{"compound": "YSb3Te6", "space_group": "P21/m, no. 11", "method": "r²SCAN+D4", "volume per atom [Å^3/atom]": 33.6}
{"compound": "Pb7SnTe8", "space_group": "Fm-3m, no. 225", "method": "r²SCAN+rVV10", "volume per atom [Å^3/atom]": 33.9}
{"compound": "Ni4TiGeO8", "space_group": "Immm", "method": "r²SCAN+U", "volume per atom [Å^3/atom]": 10.4}
{"compound": "BS", "space_group": "P63/mmc, no. 194", "method": "rev-vdW-DF2", "volume per atom [Å^3/atom]": 13.8}
{"compound": "La3Mg7Tl4", "space_group": "C2/m", "method": "r2SCAN meta-GGA", "volume per atom [Å^3/atom]": 26.4}
{"compound": "BiAl2S4", "space_group": "P4/nnc, no. 126", "method": "HSE06+D3", "volume per atom [Å^3/atom]": 22.6}
{"compound": "MnP-type PtSi", "method": "r2SCAN meta-GGA", "volume per atom [Å^3/atom]": 15.1, "experiment": "volume 14.79 Å³/atom (diffraction)"}
{"compound": "NiInSb", "space_group": "F-43m, no. 216", "method": "r²SCAN+rVV10", "volume per atom [Å^3/atom]": 19.8}
{"compound": "V3Si", "space_group": "P42/n", "method": "r2SCAN meta-GGA", "volume per atom [Å^3/atom]": 13.3, "experiment": "V3Si (Pm-3n): volume 13.15 Å³/atom (diffraction)"}
{"compound": "chalcopyrite AgGaSe2", "method": "r2SCAN meta-GGA", "volume per atom [Å^3/atom]": 24.9, "experiment": "volume 24.42 Å³/atom (diffraction)"}
{"compound": "CaCrTeO6", "space_group": "Cc, no. 9", "method": "r²SCAN+U", "volume per atom [Å^3/atom]": 12.5}
{"compound": "YPdAu2", "space_group": "Pmmn, no. 59", "method": "r2SCAN meta-GGA", "volume per atom [Å^3/atom]": 18.8}
{"compound": "La4ON2", "space_group": "R-3m, no. 166", "method": "r2SCAN meta-GGA", "volume per atom [Å^3/atom]": 21.4}
{"compound": "LiBiSn3Te5", "space_group": "R3m, no. 160", "method": "HSE06 hybrid DFT", "volume per atom [Å^3/atom]": 31.4}
{"compound": "ordered Ga0.5Al0.5O", "space_group": "Ima2, no. 46", "method": "r2SCAN meta-GGA", "volume per atom [Å^3/atom]": 12.7}
{"compound": "Zr4N5", "space_group": "C2/m", "method": "r2SCAN meta-GGA", "volume per atom [Å^3/atom]": 13.2}
{"compound": "Ca2PbGe2", "space_group": "P4/mbm, no. 127", "method": "r2SCAN meta-GGA", "volume per atom [Å^3/atom]": 25.5}
{"compound": "L12 MnNi3", "space_group": "Pm-3m", "method": "r2SCAN meta-GGA", "volume per atom [Å^3/atom]": 11.2, "experiment": "volume 11.60 Å³/atom (diffraction)"}
{"compound": "Ti3NbAl2", "space_group": "P-3m1", "method": "r²SCAN+rVV10", "volume per atom [Å^3/atom]": 16.5}
{"compound": "SrCaZn3", "space_group": "Cmcm, no. 63", "method": "r²SCAN+rVV10", "volume per atom [Å^3/atom]": 25.3}
{"compound": "Fe3InSn2", "space_group": "P6/mmm, no. 191", "method": "r2SCAN meta-GGA", "volume per atom [Å^3/atom]": 18.1}
{"compound": "Zr4PdGa", "space_group": "I422, no. 97", "method": "r2SCAN meta-GGA", "volume per atom [Å^3/atom]": 20.2}
{"compound": "Hf2SnC MAX phase", "space_group": "P63/mmc, no. 194", "method": "r2SCAN meta-GGA", "volume per atom [Å^3/atom]": 17.3}
{"compound": "spinel Ag2MoO4", "method": "r2SCAN meta-GGA", "volume per atom [Å^3/atom]": 14.4, "experiment": "volume 14.45 Å³/atom (298 K, diffraction)"}